{"compound": "WAlYS₆", "space_group": "P312", "method": "DFT-r2SCAN", "calculated band gap [eV]": 0.16}
{"compound": "Ga₃InNP₂As", "space_group": "Pmm2", "system": "(001) plane strained biaxially by +1.5%", "method": "DFT-r2SCAN", "energy relative to the unstrained cell [meV/atom]": 3.708, "mean in-plane stress, positive in tension [GPa]": 1.996}
{"compound": "Rb3KI4", "space_group": "Cmmm", "method": "PET-OMat-S (machine-learned potential)", "lowest optical phonon at the zone centre (negative if imaginary) [cm⁻¹]": 25.06}
{"compound": "1T-ZrSe₂", "space_group": "P3̄m1", "method": "HSE06+D3(BJ)", "calculated band gap [eV]": 0.96, "experiment": "optical gap 1.2 eV (C6 (CdI2 type), 298 K)"}
{"compound": "gamma′-AlNi₃", "space_group": "Pm3̄m", "system": "(001) plane strained biaxially by -0.8%", "method": "DFT-r2SCAN", "density [g/cm³]": 7.742, "mean distance to the nearest neighbour [Å]": 2.473, "shortest distance from Ni to its first shell of neighbours [Å]": 2.473, "longest distance from Ni to its first shell of neighbours [Å]": 2.495, "strain normal to the (001) plane [%]": 0.952, "experiment": "unstrained AlNi3 (Pm-3m): density 7.5 g/cm³"}
{"compound": "BaCu2HfSe4", "space_group": "I222", "method": "DFT-PBEsol", "hole mass (harmonic mean over directions) [m_e]": 0.457}
{"compound": "NbAsP", "space_group": "P4/nmm", "system": "in the HfAsP lattice", "method": "DFT-PBEsol", "resistivity from phonons at 300 K (in the basal plane) [μΩ cm]": 37.01, "resistivity from phonons at 300 K (along c) [μΩ cm]": 78.33, "electron-phonon coupling constant λ": 0.728, "electrons' mean free path at 300 K [nm]": 3.245}
{"compound": "LaAlSi2", "space_group": "P-3m1", "method": "DFT-r2SCAN", "lattice constant a [Å]": 4.171, "lattice constant c [Å]": 11.54, "density [g/cm³]": 4.242, "mean distance to the nearest neighbour [Å]": 2.644, "experiment": "a = 4.196, c = 11.437 Å (diffraction)"}
{"compound": "SnZn₂Se₄", "space_group": "I4̄", "method": "SevenNet-l3i5+D3(BJ) (machine-learned potential)", "remark": "without LO-TO splitting", "highest zone-center phonon [cm-1]": 234}
{"compound": "SiSe₂", "space_group": "Pa3̄", "method": "DFT-HSE06", "volume [Å³/atom]": 19.0, "experiment": "SiSe2 (Ibam): volume 28.28 Å³/atom (diffraction)"}
{"compound": "Sr2Rh3Sn", "space_group": "R-3m", "method": "DFT-r2SCAN", "formation energy [eV/atom]": -0.50}
{"compound": "Al₃BP₄", "space_group": "Pmm2", "method": "DFT-r2SCAN", "density [g/cm³]": 2.466, "mean distance to the nearest neighbour [Å]": 2.187, "lattice constant a [Å]": 3.675, "lattice constant b [Å]": 7.443, "lattice constant c [Å]": 5.308, "mean distance from the Al site to its 4 nearest neighbours [Å]": 2.352}